{"formula": "ScAu2Al", "sg": "Fm-3m", "xc": "PET-OMAD-S (machine-learned potential)", "incompressibility [GPa]": 118}
{"formula": "V2Ti4CN", "sg": "P-3m1, No. 164", "xc": "SevenNet-0 (machine-learned potential)", "remark": "doubtful: the cell is unstable against strain in DFT", "elastic tensor component C44 [GPa]": 27.91, "Voigt-Reuss-Hill Poisson ratio ν_VRH": 0.362, "aggregate compressional wave velocity V_P [km s⁻¹]": 6.610, "aggregate shear-wave velocity V_S [km s⁻¹]": 3.072, "θ_D^el [K]": 434.2}
{"formula": "ordered W0.5Mo2.5Pt", "sg": "P-4m2, No. 115", "xc": "PBE", "remark": "doubtful: it includes the strain energy of another functional's geometry", "formation energy [eV/atom]": -0.09}
{"formula": "Mo", "sg": "Im-3m, No. 229", "case": "at 15 GPa", "observed": "Mo (Im-3m) at ambient pressure: volume = 15.58 Å³/atom (diffraction)", "xc": "AM05", "atomic volume [A^3/atom]": 14.5}